Simulation summary

rock-salt yttrium mononitride
functional: TASK
theoretical lowest direct bandgap: 1.554 eV
experiment: smallest direct gap = 1.45 eV (powder, optical absorption edge)

Sc₂NaAsO₆ (space group R3)
functional: DFT-PBEsol
theoretical lowest direct bandgap: 3.588 eV

SnGeSSe (space group Pm), +0.75% shear strain between [100] and [001]
functional: GW (G₀W₀@r2SCAN)
theoretical lowest direct bandgap: 1.044 eV

CuBSSe (space group Cc), pressurized to 16 GPa
functional: hybrid DFT (HSE06)
theoretical lowest direct bandgap: 2.006 eV
harmonic mean of the directional hole effective masses: 0.344 m₀